Computed values

Experiment gives MgTe (P63mc) a volume of 32.42 Å³/atom (diffraction). With TM, we obtain for B3 magnesium telluride a volume of 33.1 Å³ per atom.
With PET-OMAD-S (machine-learned potential), we obtain for RuRhAl2 (P4/mmm) a volume of 13.1 Å³ per atom.
Calculations on Nb2Sb3Ta (Imm2) (at 6 GPa) with HSEsol yield a volume of 19.6 Å³ per atom.
Calculations on WCuAl (P4/nmm) with DFT (PBEsol) yield a volume of 14.0 Å³ per atom.
Experiment gives unstrained MnGa2Se4 (I-4) a volume of 24.76 Å³/atom (diffraction). With DFT (LDA), we obtain for MnGa2Se4 (I-4) (-2.4% biaxial strain in the (001) plane) a volume of 22.7 Å³ per atom.
In the lab, unstrained CuO2Sc (R-3m) shows a volume of 12.75 Å³/atom (diffraction). With DFT (PBEsol), we obtain for delafossite CuO2Sc (R-3m) (-0.8% uniaxial strain along [1-100]) a volume of 12.5 Å³ per atom.
Calculations on In4BAs4Sb (R3m) (at 3 GPa) with r²SCAN+SOC yield a volume of 25.7 Å³ per atom.
With TM, we obtain for Y4BiAsO4 (Cmmm) a volume of 18.9 Å³ per atom.
Experiment gives unstrained AgAlTe2 (I-42d) a volume of 29.31 Å³/atom (diffraction). Calculations on AgAlTe2 (Pmn21) (-1.6% biaxial strain in the (100) plane) with SCAN+rVV10 yield a volume of 29.6 Å³ per atom.
With DFT (LDA), we obtain for ordered ZrS0.5Se0.5Te (P3m1) (-3% biaxial strain in the (0001) plane) a volume of 24.0 Å³ per atom.
With hybrid DFT (HSE06), we obtain for CdCu2S2Te2Ti (Fmm2) (at 2 GPa) a volume of 23.7 Å³ per atom.
With PET-OMat-S (machine-learned potential), we obtain for HgMgTe3Zn (P2) a volume of 29.9 Å³ per atom.
With hybrid DFT (HSE06), we obtain for CaN6 (Fddd) a volume of 13.4 Å³ per atom.
Experiment gives Ca (Fm-3m) a volume of 43.34 Å³/atom (diffraction). Calculations on fcc calcium (Fm-3m) with DFT (PBEsol) yield a volume of 40.6 Å³ per atom.
Calculations on lanthanum disilicide (P63mc) with PET-MAD-S 1.6 (machine-learned potential) yield a volume of 23.3 Å³ per atom.
Calculations on SrLaPSe (R3m) with DFT (PBEsol) yield a volume of 28.4 Å³ per atom.